{"compound": "monoclinic Rb3ScTe3", "space_group": "No. 12", "system": "temperature: 300", "method": "HSE06 hybrid DFT", "lattice thermal cond. κ_latt ∥ c (T = 300 K, HSE06, Boltzmann eq.) [W/mK]": 0.29}
{"compound": "tetragonal iron trigallide (FeGa3)", "space_group": "No. 136", "system": "temperature: 300", "method": "HSE06 hybrid DFT", "lattice thermal cond. κ_latt ∥ c (T = 300 K, HSE06, Boltzmann eq.) [W/mK]": 6.36, "experimental value": "thermal conductivity 3.2 W/(m K) (300 K, less the electrons' part, lattice part)"}
{"compound": "SnGe2O6", "space_group": "P42/mnm", "system": "temperature: 300, grain: 20", "method": "HSE06 hybrid DFT", "lattice thermal cond. κ_latt ∥ c (T = 300 K, HSE06, Boltzmann eq.) [W/mK]": 28.46}
{"compound": "tetragonal LiBe2GaSe4", "space_group": "No. 82", "system": "temperature: 300", "method": "HSE06 hybrid DFT", "lattice thermal cond. κ_latt ∥ c (T = 300 K, HSE06, Boltzmann eq.) [W/mK]": 18.05}
{"compound": "LiLa2VO6", "space_group": "P-1", "system": "temperature: 300", "method": "HSE06 hybrid DFT", "lattice thermal cond. κ_latt ∥ c (T = 300 K, HSE06, Boltzmann eq.) [W/mK]": 2.16}
{"compound": "rhombohedral ScAl(BO3)2", "space_group": "No. 148", "system": "temperature: 300", "method": "HSE06 hybrid DFT", "lattice thermal cond. κ_latt ∥ c (T = 300 K, HSE06, Boltzmann eq.) [W/mK]": 18.94}
{"compound": "monoclinic Mg2Zr2(TeO6)(BO3)2", "space_group": "No. 5", "system": "temperature: 300", "method": "HSE06 hybrid DFT", "lattice thermal cond. κ_latt ∥ c (T = 300 K, HSE06, Boltzmann eq.) [W/mK]": 6.97}
{"compound": "hexagonal Mg2W3O8", "space_group": "No. 186", "system": "temperature: 300", "method": "HSE06 hybrid DFT", "lattice thermal cond. κ_latt ∥ c (T = 300 K, HSE06, Boltzmann eq.) [W/mK]": 10.40}